compound & space group & case & functional & result & expt. \\
\hline
Mg$_{3}$ZnCd$_{2}$Se$_{3}$Te$_{3}$ & Cm, #8 & - & PET-MAD-S 1.6 (machine-learned potential) & isotropic aggregate V$_{S}$ 1.901 km/s; Debye temperature Θ$_{D}$ from the average sound velocity 205.1 K & - \\
Mg$_{2}$Pb$_{5}$S$_{5}$Se$_{2}$ & Cm, #8 & Te-on-S substitution (site 5 of 5), 1 out of 15 & PET-OMat-S (machine-learned potential) & substitutional energy 0.70 eV & - \\
WSb2S & C2/m & (010) surface, 7.9 Å film & PBEsol & surface energy σ 1.05 J/m2 & - \\
BaZrF6 & Cmme & - & PBEsol & average volume per atom 14.8 A^3/atom & volume 15.02 Å³/atom (293 K, diffraction) \\